Computed values

We ran PBE on SrHfSb6 (Cm) and found that its density of states N(E) averaged over approximately EF ± 0.2 eV is 0.476 states/eV per atom. When rhombohedral Zr₂Rh₄AlPb (R-3m) is calculated with TPSS, the density of states N(E) averaged over approximately EF ± 0.2 eV is 0.606 states/eV per atom. We ran LDA on trigonal ordered LiGaS₀.₅Se₁.₅ (P3m1) and found that its density of states N(E) averaged over approximately EF ± 0.2 eV is 0.133 states/eV per atom. When Au is calculated with r2SCAN, the density of states N(E) averaged over approximately EF ± 0.2 eV is 0.269 states/eV per atom and the ⟨vF⟩ is 14.16 10⁵ m/s. We ran WC on monoclinic Ti₄NbN₅ (C2/m) (under biaxial strain of +2.25% in the (100) plane) and found that its density of states N(E) averaged over approximately EF ± 0.2 eV is 0.453 states/eV per atom. When InCuSn2 (P-6m2) (on the lattice of AuCuSn2) is calculated with TPSS, the density of states N(E) averaged over approximately EF ± 0.2 eV is 0.385 states/eV per atom. When fcc Ir (Fm-3m) is calculated with PBEsol, the density of states N(E) averaged over approximately EF ± 0.2 eV is 0.892 states/eV per atom, the ⟨vF⟩ is 8.093 10⁵ m/s, the Voigt–Reuss–Hill shear modulus is 242.2 GPa, the Hill-averaged Young's modulus is 601.4 GPa, the single-crystal elastic constant C11 is 646.1 GPa and the single-crystal elastic constant C12 is 258.6 GPa. As measured, it has a shear modulus of 209.9 GPa, a Young's modulus of 517 GPa (polycrystal, annealed), a C11 of 580 GPa (single crystal, 300 K) and a C12 of 242 GPa (single crystal, 300 K). We ran PBEsol on tetragonal Re₂Zn (I4/mmm) (same cell size and shape as Re₂Al) and found that its density of states N(E) averaged over approximately EF ± 0.2 eV is 0.498 states/eV per atom and its ⟨vF⟩ is 4.640 10⁵ m/s.